DFT results

rhombohedral Rh4CoSi2 [#166], spins parallel; DFT-PBEsol; largest local magnetic moment (spin contribution): 1.696 μB; average DOS within approximately ±0.4 eV of the Fermi level: 0.881 states/eV per atom; spin polarization around the Fermi energy: -43.42 %
Fe10CoPd [C2/m], -2% uniaxial strain along [010]; DFT-r2SCAN; first-shell Fe bond distance (max.): 2.947 Å; average lateral strain: 0.778 %
tetragonal VNi4S4 [#121]; DFT-PBEsol; lowest ω_opt(Γ) (< 0 if imaginary): 55.30 cm⁻¹
trigonal In2GaSe2S [#156], at 1 GPa; HSE06+D3 (remark: doubtful: the cell may not be fully relaxed); calculated bandgap: 1.43 eV
orthorhombic Sc3Ni2Si3 [#63]; DFT-PBE; a: 3.974 Å; unit-cell edge length b: 9.697 Å; cell length c: 13.09 Å; vs experimental value: a = 3.981, b = 9.688, c = 13.111 Å (diffraction, on the paper's own axes)
trigonal AlSnTe3 [#162], on the lattice of AlGeTe3; rMS-RPBEl (remark: doubtful); conduction-band effective mass: 0.37 m_0
NbFe2Ni5 [I4/mmm], on the lattice of CrFe2Ni5; DFT-r2SCAN (remark: doubtful: it relaxed to a cell whose proportions differ from the given one's by over 8%); average DOS within approximately ±0.2 eV of the Fermi level: 0.661 states/eV per atom; spin polarization around the Fermi energy: -73.47 %; isotropic shear modulus μ (Hill approximation): 79.26 GPa; isotropic Young's modulus in the Voigt–Reuss–Hill (VRH) scheme: 212.7 GPa; c11: 305.6 GPa; c12: 138.1 GPa
orthorhombic AuCoCl3 [#36]; PET-OMat-S+D3(BJ) (machine-learned potential) (remark: without LO-TO splitting); highest phonon wavenumber at q = 0 (without LO–TO splitting): 332 cm⁻¹
Mg4Pt3In [P4/mmm]; PET-OMat-S (machine-learned potential) (remark: without LO-TO splitting); highest phonon wavenumber at q = 0 (without LO–TO splitting): 309 cm⁻¹
monoclinic Ta2MoAl7Co [#8]; r²SCAN+rVV10; V/N: 15.0 A^3/atom
monoclinic NbMoCr2C2 [#6]; HSE03; V/N: 11.3 A^3/atom
trigonal TiPt2Se3Te3 [#157]; r²SCAN+D3(BJ); V/N: 24.8 A^3/atom
cubic KBa2O6Br [#225]; DFT-PBEsol; incompressibility: 87 GPa
tetragonal Ni3Ag3Sn2 [#99], -3.6% biaxial strain in the (001) plane, other dimensions held; DFT-r2SCAN; ⟨dNN⟩: 2.611 Å; minimum distance from Ag to its nearest neighbors: 2.676 Å; first-shell Ag bond distance (max.): 2.988 Å
tetragonal Rh8Co [#139]; PBEsol+DMFT; largest paramagnetic-state d-shell local moment at long times: 0.706 μB; highest instantaneous on-site magnetic moment of the d electrons: 1.683 μB; quasiparticle mass renormalization: 1.369
rhombohedral Ge3Si6C [#160]; PET-OMAD-S (machine-learned potential); c44: 44.96 GPa; VRH Poisson's ratio: 0.271; theoretical Vickers hardness (Hv, empirical model): 7.358 GPa; longitudinal sound velocity vl (polycrystalline): 6.609 km s⁻¹; transverse wave speed cT in a polycrystalline solid: 3.706 km s⁻¹; ΘD (elastic): 463.1 K
monoclinic CdAl4Se7 [#15]; r²SCANh; calculated min. direct gap: 1.955 eV
monoclinic C4H7I2NTe2 [#9]; DFT-PBEsol (remark: doubtful); harmonic mean of the directional hole effective masses: 3.285 m_0
trigonal VMo4S4Se6 [#156]; rev-vdW-DF2; calculated bandgap: 0.00 eV
tetragonal Sc3Ag2In [#123]; DFT-r2SCAN; c33: 105.8 GPa; c44: 55.32 GPa; VRH Poisson's ratio: 0.307; longitudinal sound velocity vl (polycrystalline): 4.630 km s⁻¹; transverse wave speed cT in a polycrystalline solid: 2.444 km s⁻¹; ΘD (elastic): 295.7 K
trigonal YGaN2 [#156], at 3 GPa; DFT-HSE06; calculated bandgap: 2.11 eV
ScTeCl, 2D form; DFT (LDA); mean 2D Young's modulus: 43.87 N/m
trigonal ZnGeSe [#156]; mBEEF; average DOS within approximately ±0.2 eV of the Fermi level: 0.309 states/eV per atom; ⟨vF⟩: 8.218 10⁵ m/s
rhombohedral CsHgAs3O6 [#146]; DFT-r2SCAN; harmonic mean of the directional hole effective masses: 0.932 m_0